Computed values

Task: estimate the BLYP result for InMo (#11).
Answer: DOS within ~0.2 eV of E_F 0.660 states/eV per atom and mean carrier speed at the Fermi energy 4.551 10⁵ m/s

Task: estimate the PBEsol result for RhAg2RbF6 (#148) (under biaxial strain of +1.6% in the (11-20) plane, other dimensions fixed).
Answer: strain energy E_s 2.094 meV/atom and average in-plane normal stress (+ tensile, − compressive) 1.230 GPa

Q: What does HSE06 give for HfMnF6 (#148)?
A: The mean atomic volume is 17 Å3/atom.

Task: estimate the HSE06 result for MgZnCuInS4 (I-4) (+2.25% shear strain between [001] and [110]).
Answer: theoretical E_gap 2.2 eV

Q: What does r2SCAN+rVV10 give for AlTlLi2Se2S2 (#5)?
A: The theoretical E_gap is 1.4 eV.

Task: estimate the HSE06 result for MgSc2Si2 (#127) (remark: doubtful: it includes the strain energy of another functional's geometry).
Answer: ΔE_f -0.7 eV per atom

Q: What does PBEsol give for L12 Ni3Ti (#221)?
A: The lowest zone-center optical phonon frequency (negative if imaginary) is 206.2 1/cm.

Q: What does PET-OMAD-S (machine-learned potential) give for HgInBiSe (R3m)?
A: The B_0 is 38 GPa.

Q: What does LDA+SOC give for Ca3MgO (Pm-3m)?
A: The DOS within ~0.2 eV of E_F is 0.626 states/eV per atom.

Q: What does PET-MAD-S 1.6 (machine-learned potential) give for Ga4InP4Sb (#160) (+6.75% shear deformation between [11-20] and [1-100]) (remark: without LO-TO splitting)?
A: The highest phonon wavenumber at q = 0 (without LO–TO splitting) is 382 1/cm.

Task: estimate the MS-B86bl result for Al2Y (#191) (-1% (0001) biaxial strain).
Answer: mean atomic volume 21 Å3/atom

Q: What does PBEsol give for SrRaSTe (#160)?
A: The mean atomic volume is 35 Å3/atom.

Task: estimate the PBEsol result for Ti6Ga2N (P-3m1).
Answer: lowest zone-center optical phonon frequency (negative if imaginary) 94.86 1/cm

Task: estimate the PBEsol result for D022 Pt3Ta.
Answer: Debye characteristic temperature from elastic data 330.1 K

Q: What does PBEsol give for InBaGeH (#156)?
A: The ΔE_f is -0.5 eV per atom.

Q: What does r2SCAN give for InRh2Fe (#166) (-1% (0001) biaxial strain) (remark: not the ground state)?
A: The DOS within ~0.4 eV of E_F is 0.581 states/eV per atom, the highest Gamma-point phonon wavenumber of the calculated cell is 223.2 1/cm, the highest spin moment of any atom is 3.538 μ_B, the strain energy E_s is 3.185 meV/atom and the average in-plane normal stress (+ tensile, − compressive) is -3.399 GPa.

Task: estimate the PBEsol result for ZrNa2K2S3Se (#8).
Answer: long-wavelength index of refraction (isotropic average) 1.747

Task: estimate the PBEsol+DMFT result for Cu3Pt2Co (#63).
Answer: largest persistent d-electron local moment in the paramagnet 1.106 μ_B, maximum instantaneous local moment of a d shell 1.661 μ_B and mass enhancement factor 2.292

Q: What does PBEsol give for AuPd2Zr (#139)?
A: The lowest zone-center optical phonon frequency (negative if imaginary) is 124.5 1/cm, the phonon-limited in-plane resistivity ρ_ab at 300 K is 9.133 micro-ohm cm, the c-axis electron-phonon resistivity at 300 K is 10.46 micro-ohm cm, the electron-phonon coupling constant λ is 0.160 and the average distance an electron travels between collisions at 300 K is 16.82 nm.

Q: What does TASK give for Zn3MgS4 (#115)?
A: The theoretical smallest direct gap is 4.153 eV.
Experiment gives Zn0.75Mg0.25S (alloy, P63mc) a band gap of 3.95 eV (film, 300 K, optical transmission).

Q: What does PET-OMat-S (machine-learned potential) give for Pb2Cu2ScCa (#164) (remark: without LO-TO splitting)?
A: The highest phonon wavenumber at q = 0 (without LO–TO splitting) is 199 1/cm.

Q: What does HSE06 give for Zn6S5O (#6)?
A: The theoretical E_gap is 2.1 eV.

Q: What does SCAN give for Au4BP (P4/mmm)?
A: The theoretical E_gap is 0.0 eV.

Task: estimate the WC result for Ca2In4SO7 (R3m) (remark: doubtful: it includes the strain energy of another functional's geometry).
Answer: ΔE_f -1.9 eV per atom